Calculated properties

We ran r2SCAN0 on monoclinic Mg8 O32 S7 W1 [Cm] and found that its cell volume per atom is 11.3 Å³/atom.
When tetragonal Cr1 Fe1 O6 W1 [P4$_{2}$nm] is calculated with r2SCAN+U, the magnetic moment is 0.22 μB per atom.
When spinel Mg$_{2}$GeO$_{4}$ is calculated with r2SCAN, the formation enthalpy is -2.57 eV atom⁻¹.
When AgPSF2 [P21/c] is calculated with r2SCAN, the bulk modulus B$_{0}$ is 25 GPa.
We ran r2SCAN on the (331) surface of cubic Ag1 I1 Mg26 Se26 [F-43m] (remark: may be polar) and found that its surface formation energy is 0.65 J/m^2.
We ran r2SCAN+rVV10 on hexagonal O2 Pb1 [P6$_{3}$mc] and found that its crystallographic density D$_{x}$ is 9.45 g/cm3, its energy above the lowest-energy combination of other phases is 146 meV per atom and its E$_{coh}$ is 3.82 eV atom⁻¹. Experimentally, O2 Pb1 (P42/mnm) has a density of 9.4 g/cm³ (298 K) and a cohesive energy of 3.34 eV per atom (heats of formation).
When hexagonal Ca1 Os6 Ru45 W4 [P-6m2] is calculated with r2SCAN, the E$_{surf}$ for the lowest-energy termination of the most easily formed face is 1.06 J/m^2 and the work function of the most stable termination of the lowest-energy surface is 1.95 eV.
When I-Cu2WS4 [I-42m] is calculated with HSE06+D3, the theoretical minimum direct energy gap is 2.66 eV, the theoretical band-gap energy (incl. SOC) is 2.24 eV, the crystallographic density D$_{x}$ is 5.17 g/cm3 and the energy above the lowest-energy combination of other phases is 112 meV per atom. As measured, Cu2WS4 (I-42m) has a band gap of 2.1 eV (powder, diffuse reflectance).